Calculated properties

## Y<sub>2</sub>Cl<sub>2</sub>IBr<sub>3</sub> in P1
HSE06+D3 results
mean I–neighbor distance (2 nearest neighbors): 3.015 angstrom

## KNa<sub>2</sub>VSe<sub>4</sub> in I-42m
PBEsol results
harmonic mean of the directional hole effective masses: 0.886 mₑ

## Pt2CoAl3 in P4/mmm, +1.5% uniaxial strain along [110], other dimensions held
r²SCAN+SOC results
average DOS within approximately ±0.2 eV of the Fermi level: 0.485 states/eV per atom
energy relative to the unstrained structure: 2.914 meV/atom
longitudinal stress in uniaxial tension (+) or compression (−): 4.505 GPa

## Mo<sub>3</sub>Nb<sub>3</sub>Pt<sub>2</sub> in R32
HSE06 results
calculated band-gap energy: 0.00 eV

## CsK2AsO4 in I-42m, at 5 GPa
r²SCAN results
volume: 18.0 Å³ per atom

## Sr<sub>2</sub>SnO<sub>2</sub>SeS in Cm, (100) biaxial strain, ε = +0.5%
PBEsol results
softest optical mode frequency at q = 0 (negative if unstable): 81.79 cm-1
average ε<sub>∞</sub>: 5.651
directionally averaged long-wavelength refractive index: 2.377

## Ti<sub>2</sub>Pt<sub>2</sub>GeSn in R3m
HSE06 results
calculated band-gap energy: 1.38 eV

## LiTaO3 in Pm-3m
DD-RSH-CAM results
calculated band-gap energy: 4.75 eV
experiment: LiTaO3 (R3c): band gap = 4.7 eV

## TaO in R-3m, constrained to the VO lattice
PBEsol results
calculated band-gap energy: 0.00 eV

## γ-CuI in F-43m, at a pressure of 2 GPa
PBEsol results
volume: 25.1 Å³ per atom
experiment: CuI (F-43m) at ambient pressure: volume = 27.74 Å³/atom (diffraction)

## BeAg2GeTe4 in I-42m
PBEsol results
volume: 28.0 Å³ per atom

## Y<sub>3</sub>Zn<sub>2</sub>CdIn<sub>6</sub> in C2/m, +2% strain along the [010] axis, no transverse cell relaxation
PET-OMAD-S (machine-learned potential) results
softest optical mode frequency at q = 0 (negative if unstable): 29.46 cm-1

## Sr<sub>2</sub>NiAl in R3m
PBEsol results
Θ<sub>D</sub> (elastic): 136.2 K

## Nb<sub>2</sub>TaMo in Fm-3m
HSE06 results
average DOS within approximately ±0.2 eV of the Fermi level: 0.918 states/eV per atom
⟨v<sub>F</sub>⟩: 6.868 10⁵ m/s

## YAlO3 in Pnma, at 6 GPa
LDA results
calculated smallest valence-to-conduction band gap at the same k-point: 5.754 eV

## LaScPt<sub>2</sub>Zn in I-4m2, (001) biaxial strain, ε = +1.5%
r²SCAN results
volume: 21.1 Å³ per atom